Simulation summary

According to RPBE, an ultrathin sheet of ordered HfSTe0.25Se0.75 (remark: doubtful) has an electron affinity of 5.01 eV.

According to rVV10, a sheet of Mo2Te3S (space group Cm) (1 layer) (remark: doubtful) has an ionization energy of 5.33 eV.

At the LDA level, a neutral Ti vacancy (Vac_Ti) in TiVRuC (space group #164) (32-atom simulation cell, with respect to the elemental phases) (remark: doubtful: it includes the strain energy of another functional's geometry) shows a formation energy of 5.52 eV.

According to PBE, O-site N (N_O) (next to 5 Mg and 1 Zn) in Mg5ZnO6 (space group #12) (doped with 16.7% nitrogen) has a lattice constant a of 15.80 Å, a lattice constant b of 3.013 Å, a lattice constant c of 5.218 Å, a mean distance from the doped site to its 6 nearest neighbours of 2.165 Å and a change in volume per atom of 1.615 %.

At the GFN1-xTB (tight binding) level, Si-site Bi (Bi_Si) (site 4 of 5) in ordered Sn0.25Si1.25Ge0.5C (space group #156) (on 1 of 15 sublattice sites) shows a density of states within about 0.4 eV of the Fermi level of 0.101 states/eV per atom.

According to PBE, an ultrathin sheet of ordered MoSe1.5Te0.5 (space group #26) (thickness of 2 layers) (remark: doubtful) has an ionization energy of 4.54 eV.

At the PBE+rVV10L level, TiSn3S4Te3Se (space group #8) shows a density of states within about 0.4 eV of the Fermi level of 0.323 states/eV per atom.

At the PET-MAD-S 1.6 (machine-learned potential) level, Ge3Sn3P2N6 (space group P-6) shows a shear modulus (Hill average) of 40.88 GPa, a Young's modulus (Hill average) of 106.3 GPa, an elastic constant C11 of 136.2 GPa, an elastic constant C12 of 66.31 GPa, an elastic constant C13 of 41.67 GPa and an elastic constant C33 of 237.6 GPa.

At the PBEsol level, Ga-site Zn (Zn_Ga) in CaGaGeH (space group #156) (on 1 of 9 sublattice sites) (remark: doubtful: it includes the strain energy of another functional's geometry) shows a substitution energy of 0.47 eV.

According to r²SCAN, ordered Hf0.125Ti0.875Si (space group #6) has a lattice constant a of 8.241 Å, a lattice constant b of 3.653 Å, a lattice constant c of 8.278 Å and a β of the conventional cell of 105.1 °.

According to PBEsol, TiCrN2 (110) (space group #123) (6.2 Å thick layer) has a work function of 3.47 eV.

At the vdW-DF-cx level, a neutral Si vacancy (V_Si) (site 4 of 4) in Ge2Si (space group #6) (24-atom host supercell) (remark: doubtful) shows a net spin moment of the cell of 0.127 μB and a largest spin moment on one atom of 0.014 μB.

At the PET-OMat-S (machine-learned potential) level, Ru2GaBi (space group #4) shows a lowest optical phonon at the zone centre (negative if imaginary) of 60.91 cm⁻¹.

According to MS2, Hf3Fe3Pb2Ge (space group #174) (remark: doubtful: it includes the strain energy of another functional's geometry) has a formation energy of -0.17 eV/atom.

According to PBEsol, a neutral P vacancy (V_P) in CsMn2P2 (space group #139) (25-atom host supercell) has a density of states within about 0.4 eV of the Fermi level of 0.669 states/eV per atom, a spin polarisation near the Fermi level of -51.67 %, a net spin moment of the cell of 19.91 μB and a largest spin moment on one atom of 2.332 μB.

Measurements on In (tetragonal, In type, I4/mmm) find a work function of 4.08 eV. At the r2SCAN+D3(BJ) level, In (001) (space group #139) (15.7 Å thick layer) shows a work function of 3.99 eV.

Experiment gives Sb2Se3 (Pnma) an electron affinity of 4.15 eV. According to PBE+D4, a sheet of rhombohedral Sb2Se3 (space group R-3m) (2 layers) has an electron affinity of 4.89 eV.

At the PBEsol level, the (110) surface of ScInN2 (space group P4/mmm) (6.8 Å film) shows a mean distance to the nearest neighbour of 2.224 Å, a distance between the film's outermost nuclei of 4.615 Å and a shortest distance between two atoms of 2.170 Å.

At the PBE level, Co-site Cu (Cu_Co) in CoNiSi4 (space group #59) (on 1 of 4 sublattice sites) (remark: doubtful: it includes the strain energy of another functional's geometry) shows a substitution energy of 2.19 eV.

In the lab, MoO3 (orthorhombic alpha-MoO3, Pnma) shows a smallest direct gap of 3.2 eV (nanostructure, diffuse reflectance spectroscopy). According to rev-vdW-DF2, an ultrathin sheet of MoO3-II (1 layer thick) has a calculated smallest direct gap of 2.542 eV.

According to r²SCAN, N-site O (O_N) in B1 InN (doped with 25% oxygen) has a density of states within about 0.4 eV of the Fermi level of 0.147 states/eV per atom.

According to HSE06, antifluorite K2O (110) (space group #225) (11.2 Å thick layer) has a calculated smallest direct gap of 2.066 eV.

According to r²SCAN, ThRu2Ge2 (100) (space group #139) (4.2 Å thick layer) has a surface energy of 1.76 J/m2.

According to PBEsol, HfZrTa4Nb6N12 (space group Cm) has a formation energy of -1.38 eV/atom.